DFT results

We ran DFT (r2SCAN) on CaAgSn (space group P6̄m2, No. 187) and found that its net magnetic moment μ is 0.00 μ_B/atom.

We ran r2SCAN+rVV10 on Nd3(OH)9·4H2O (space group Pm) and found that its mean atomic volume is 8.5 Å³ per atom.

When ZnFe2(AsO4)2(OH)2 (space group P21/c) is calculated with r2SCAN+U, the enthalpy of formation is -1.52 eV per atom.

We ran r2SCAN+rVV10 on ordered UAs₀.₅P₀.₅ (space group C2/c, No. 15) and found that its enthalpy of formation is -1.20 eV per atom.

When Nb₅Ni₄As₄ (space group I4/m, No. 87) is calculated with DFT-PBE, the net magnetic moment μ is 0.00 μ_B/atom.

When Rb₂CuAuCl₆ (space group I4/mmm, No. 139) is calculated with HSE06 with spin-orbit coupling, the HSE06 band gap including spin-orbit coupling is 1.20 eV, the valence-band-edge spin splitting calculated with HSE06 is 0.000 meV, the HSE06 Rashba coefficient αR at the VBM is 0.00 eV Å, the conduction-band-edge spin splitting calculated with HSE06 is 0.000 meV, the Rashba parameter at the conduction band minimum (HSE06) is 0.00 eV Å and the valley splitting at the valence band maximum (HSE06) is 0.000 meV.

When FeTc₂O₈ (space group C2/m, No. 12) is calculated with r2SCAN+rVV10, the enthalpy of formation is -1.52 eV per atom.

When Fe₃CrO₆ (space group Cm, No. 8) is calculated with r2SCAN linear response, the paramagnetic Curie temperature θp from linear-response theory is -1369 K.

We ran DFT (r2SCAN) on SrCu3O4 (space group Pm-3n) and found that its net magnetic moment μ is 0.00 μ_B/atom.

When CsVF₆ (cesium hexafluorovanadate(V)) (space group F4̄3m, No. 216) is calculated with r2SCAN+rVV10, the net magnetic moment μ is 0.00 μ_B/atom.

We ran DFT (r2SCAN) on Ag₂AuIn₄Sn₂ (space group I4/mmm, No. 139) and found that its mean atomic volume is 24.4 Å³ per atom.

We ran DFT (r2SCAN) on TlCuMgSe₂ (space group I4̄m2, No. 119) and found that its net magnetic moment μ is 0.00 μ_B/atom.

When stannite-type Cu₂ZnGeTe₄ is calculated with r2SCAN+rVV10, the mean atomic volume is 26.8 Å³ per atom.

When MgIn₂S₄ (magnesium indium sulfide) (space group P3̄m1, No. 164) is calculated with r2SCAN+rVV10, the enthalpy of formation is -1.02 eV per atom.

In experiments on WS2 (P63/mmc), the smallest direct gap is 1.97 eV (roughly, as the A exciton's energy, at an unstated temperature, by spectroscopic ellipsometry, on exfoliated multilayer flakes). When tungstenite (tungsten disulphide) (space group P6₃/mmc, No. 194) is calculated with hybrid DFT (HSE06), the calculated direct band gap is 2.28 eV.

We ran hybrid DFT (HSE06) on α-beryllium iodide and found that its calculated VBM–CBM gap is 4.78 eV.

When Heusler ScPd₂In is calculated with DFT (r2SCAN), the K0 is 133 GPa.

We ran DFT (r2SCAN) on YZrTaO₆ (space group C2/c, No. 15) and found that its ρ_calc is 6.66 g/cm^3, its decomposition energy ΔEd (compound minus competing phases) is 99 meV per atom and its cohesive energy is 7.39 eV per atom.

In the lab, MoSe2 (P63/mmc) shows a band gap of 1.1 eV (indirect). We ran HSE06+D3 on MoSe2 (space group P63/mmc) and found that its calculated VBM–CBM gap is 1.12 eV.

When SmGa2 (space group P6/mmm) is calculated with DFT-PBEsol, the f → unoccupied band transition energy within Hubbard-I is 5.4 eV.

We ran DFT (r2SCAN) on ordered Cs₀.₇₅Li₀.₂₅Ge (space group Cmcm, No. 63) and found that its calculated VBM–CBM gap is 1.14 eV.

When Zr₂NiPt (space group Amm2, No. 38) is calculated with DFT (r2SCAN), the mean atomic volume is 18.0 Å³ per atom.

When CsSbBr₆ (space group F4̄3m, No. 216) is calculated with hybrid DFT (HSE06), the calculated VBM–CBM gap is 1.46 eV.

When ThZnGe (space group P63/mmc) is calculated with DFT-PBE, the net magnetic moment μ is 0.00 μ_B/atom.

We ran DFT (r2SCAN) on MnIr₃Al₂ (space group P3̄m1, No. 164) and found that its calculated VBM–CBM gap is 0.00 eV.

When ErCrO4 (space group I41/a) is calculated with r2SCAN+U (remark: 4f moments left out; the magnetic order is undecided), the net magnetic moment μ is 0.00 μ_B/atom.

We ran DFT (r2SCAN) on ordered Li₂Zr₀.₅Ti₀.₅O₃ (space group C2/m, No. 12) and found that its net magnetic moment μ is 0.00 μ_B/atom.

We ran DFT (r2SCAN) on Lu₂BeO₄ (space group P2₁, No. 4) and found that its mean atomic volume is 11.2 Å³ per atom.

We ran DFT (r2SCAN) on Pd₂VSn (space group I4/mmm, No. 139) and found that its net magnetic moment μ is 0.00 μ_B/atom.

We ran DFT (r2SCAN) on Ti₂Cd₇B₂ (space group P6̄m2, No. 187) and found that its enthalpy of formation is -0.32 eV per atom.

In experiments on BaAl2Te4 (P4/nbm), the volume is 34.77 Å³/atom (diffraction). When BaAl₂Te₄ (space group P4/nbm, No. 125) is calculated with DFT (r2SCAN), the mean atomic volume is 36.0 Å³ per atom.

We ran DFT-PBE on Zr₂Fe₃Si (space group P6₃/mmc, No. 194) and found that its ρ_calc is 7.26 g/cm^3, its decomposition energy ΔEd (compound minus competing phases) is -14 meV per atom, its cohesive energy is 5.83 eV per atom and its N(EF) is 0.51 per eV per atom.